{"formula": "DyTiSbO6", "sg": "P312", "xc": "BSE on r²SCAN", "linear dichroism of the O K edge [Mb]": 0.418, "depth of the O K edge's first peak under the conduction band by the Bethe-Salpeter equation [eV]": 1.6}
{"formula": "KYCu2P2", "sg": "P-3m1, trigonal", "xc": "r²SCAN+rVV10", "theoretical band gap [eV]": 0.00}
{"formula": "Ba6Bi3O", "sg": "Cmc21", "case": "wavelength: 633, thickness: 10", "xc": "PBEsol, for the best-conducting or the mean polarisation", "remark": "above a zero of ε1 at 0.63 eV that is too damped to count", "energy of the lowest plasmon for the best-conducting or the mean polarisation [eV]": 8.70}
{"formula": "Hg3BeTe4", "sg": "P-43m", "xc": "r²SCAN+rVV10", "density [g/cm³]": 7.46, "energy above competing phases [meV/atom]": 28, "cohesive energy [eV/atom]": 2.22}
{"formula": "MAB phase Mn2AlB2", "xc": "r²SCAN+DMFT at 600 K with a fixed double counting", "daylight transmittance of a metal's 10 nm film by DMFT [%]": 33, "paramagnet's gap in DMFT's optics [eV]": 0.0, "weight of the conductivity under 0.5 eV by DMFT, as a share of the bands' [%]": 89, "absorption coefficient at 5000 nm by DMFT [per μm]": 18.4, "reflectance at 5000 nm by DMFT [%]": 78, "solar absorptance of a flat surface by DMFT [%]": 50.9, "observed": "band gap = 0 eV (metallic, no gap)"}
{"formula": "ZrP2O6F2", "sg": "P-3m1, trigonal", "xc": "HSE06+D3", "volume [Å³ per atom]": 13.7}
{"formula": "Ba3CdTa2O9", "sg": "P-3m1, trigonal", "case": "temperature: 300, mass of: Cd, mass: 24.3", "xc": "Boltzmann equation in r²SCAN, with Cd's mass set to 24.3", "share of the lattice thermal conductivity that is tunnelling between modes at 300 K by the Boltzmann equation in r2SCAN, with one element's mass changed [%]": 24.00, "share of the heat-carrying phonons' scattering that is by four-phonon collisions at 300 K by the Boltzmann equation in r2SCAN, with one element's mass changed [%]": 20.0, "free path beyond which half of the heat is carried at 300 K by the Boltzmann equation in r2SCAN, with one element's mass changed [nm]": 2.8, "lattice thermal conductivity along a at 300 K by the Boltzmann equation in r2SCAN, with one element's mass changed [W/(m K)]": 2.56, "lattice thermal conductivity along b at 300 K by the Boltzmann equation in r2SCAN, with one element's mass changed [W/(m K)]": 2.56, "lattice thermal conductivity along c at 300 K by the Boltzmann equation in r2SCAN, with one element's mass changed [W/(m K)]": 1.62}
{"formula": "chalcopyrite ZnSnP2(211) slab", "xc": "r²SCAN", "surface energy [J/m²]": 0.85}
{"formula": "CsLiCdTe2", "sg": "I-4m2", "xc": "r²SCAN+rVV10", "magnetic moment [μB per atom]": 0.00}
{"formula": "InTe-I", "xc": "r²SCAN+rVV10", "magnetic moment [μB per atom]": 0.00}
{"formula": "Hf2Sb3Te", "sg": "Cm, monoclinic", "xc": "r²SCAN+rVV10", "width of the hyperbolic range of photon energy [eV]": 0.00, "chroma C*": 4, "lightness L*": 75, "redness a*": -3, "yellowness b*": 1, "least plasma energy over polarisations [eV]": 2.48}
{"formula": "HgCd2Te3", "sg": "Cmc21, orthorhombic", "case": "temperature: 300", "xc": "r²SCAN", "lattice thermal conductivity along c at 300 K by the Boltzmann equation in r2SCAN [W/(m K)]": 1.11}